Calculated properties

crystal & space group & case & theory & remark & result & measured \\
\hline
Co2P & I4/mmm & - & LDA & doubtful & density of states within about 0.4 eV of the Fermi level 0.682 states/eV per atom & - \\
Mo$_{2}$HfN$_{2}$ & Immm & - & optB88-vdW & - & formation energy -0.90 eV/atom & - \\
SnTeS4 & P-1 & - & HSE06+D3(BJ) & - & calculated band gap 1.50 eV & - \\
RnF$_{3}$ & P2$_{1}$/c & - & HISS+SOC & - & calculated band gap 3.62 eV & - \\
C$_{3}$BrN & P2$_{1}$/m & pressure: 8 GPa & DD-r²SCANH & - & calculated band gap 4.27 eV & - \\
MoCu$_{2}$O$_{4}$ & Fd$\bar{3}$m & - & SevenNet-l3i5 (machine-learned potential) & without LO-TO splitting & highest zone-center phonon 756 cm-1 & - \\
C6H2Cl2O4 & P21/c & at 6 GPa & rVV10 & - & lowest optical phonon at the zone centre (negative if imaginary) 89.42 cm⁻¹ & - \\
kotulskite (PdTe) & P63/mmc & - & r2SCAN & - & elastic constant C13 77.94 GPa; elastic constant C33 149.8 GPa; elastic constant C44 16.45 GPa; Poisson's ratio (Hill average) 0.412; longitudinal speed of sound in a polycrystal 3.834 km/s; transverse speed of sound in a polycrystal 1.482 km/s & - \\
AlGa$_{2}$PAs$_{2}$ & Imm2 & -3% biaxial (010) strain at constant perpendicular cell length & GW (G₀W₀@PBEsol) & - & calculated smallest direct gap 1.860 eV & - \\
RuTi$_{6}$TeSe & P$\bar{6}$2m & - & HSE06 & - & density of states within about 0.4 eV of the Fermi level 0.554 states/eV per atom & - \\
Ga$_{5}$P$_{4}$Sb & R3m & - & PBEsol & - & calculated band gap 0.00 eV & - \\
Lu$_{3}$PBi$_{2}$ & P$\bar{3}$m1 & - & SevenNet-0 (machine-learned potential) & - & volume 26.6 Å³/atom & - \\
Mg$_{2}$Sr$_{3}$P$_{4}$ & C2/m & - & vdW-DF2 & - & formation energy -1.10 eV/atom & - \\
Al$_{4}$Nb$_{3}$ & Immm & - & PBEsol & - & formation energy -0.24 eV/atom & - \\
In$_{2}$Ce$_{2}$La & Imm2 & - & PBEsol & - & volume 28.6 Å³/atom & - \\
Li3AsSSe3 & Cm & - & HSE12 & doubtful: a label or description may not fit the structure that was computed & calculated band gap 2.88 eV & - \\
Ga$_{5}$AlN$_{5}$As & P3m1 & pressure: 12 GPa & r²SCAN+rVV10 & - & lattice constant a 3.206 Å; lattice constant c 16.17 Å; density 6.007 g/cm³; mean distance to the nearest neighbour 1.938 Å; shortest distance from Al to its first shell of neighbours 1.837 Å; longest distance from Al to its first shell of neighbours 1.837 Å & - \\
Zn$_{2}$Ga$_{2}$O$_{5}$ & P$\bar{3}$m1 & - & AM05 & - & calculated band gap 1.75 eV & - \\
GaCrVC & P$\bar{3}$m1 & - & MACE-MPA-0 (machine-learned potential) & - & formation energy -0.36 eV/atom & - \\
CsLaCdTe3 & Cmcm & - & PBEsol & - & volume 38.6 Å³/atom & volume = 39.28 Å³/atom (293 K, diffraction) \\
CoMg$_{4}$ & Ibam & - & PBEsol & - & lattice constant a 5.982 Å; lattice constant b 12.64 Å; lattice constant c 5.103 Å; density 2.688 g/cm³; mean distance to the nearest neighbour 2.617 Å & - \\
Pt$_{2}$Zr$_{3}$Si$_{4}$ & C2/m & ε$_{biax}$ = -0.75% in the (010) plane & PBEsol & - & density of states within about 0.2 eV of the Fermi level 0.293 states/eV per atom; energy relative to the unstrained cell 1.433 meV/atom; mean in-plane stress, positive in tension -1.920 GPa & - \\
AlCu$_{3}$Ni$_{3}$Ag & R3m & - & MACE-MPA-0 (machine-learned potential) & - & volume 12.5 Å³/atom & - \\
Pd3TeSSe4 & P3m1 & +0.5% biaxial strain in the (0001) plane & r²SCAN+D3(BJ) & - & strain normal to the (0001) plane -0.629 % & - \\
AlCr$_{2}$Ta$_{2}$C$_{3}$ & P6$_{3}$/mmc & ε$_{biax}$ = +0.5% in the (0001) plane & PBEsol & - & magnetic moment 0.22 μB/atom & - \\
C$_{10}$H$_{2}$I$_{2}$O$_{2}$S$_{2}$ & P2$_{1}$/c & pressure: 3 GPa & MS-PBEl & - & calculated smallest direct gap 0.690 eV & - \\
CuAgCo$_{6}$ & C2/m & - & SevenNet-0 (machine-learned potential) & without LO-TO splitting & highest zone-center phonon 254 cm-1 & - \\
RuIrO4 & Cmmm & +1% uniaxial strain along [010] & optB88-vdW & - & volume 10.8 Å³/atom & - \\
VS$_{2}$H & R3m & uniaxially strained by +2% along [1$\bar{1}$00] & r²SCAN+D3(BJ) & doubtful & electron effective mass 1.07 m_e & - \\
Ru2AgCu3 & Amm2 & +3% uniaxial strain along [001], other dimensions held & PBEsol & - & calculated band gap 0.00 eV & - \\
TaGe$_{2}$ & Pnma & uniaxially strained by +1% along [100] & r2SCAN & - & density of states within about 0.4 eV of the Fermi level 0.427 states/eV per atom; energy relative to the unstrained cell 1.081 meV/atom; uniaxial stress, positive in tension 2.236 GPa & - \\
B$_{5}$N$_{3}$As$_{2}$ & Cm & ε$_{biax}$ = -1% in the (001) plane & v2-sregTM & - & density of states within about 0.2 eV of the Fermi level 0.019 states/eV per atom & - \\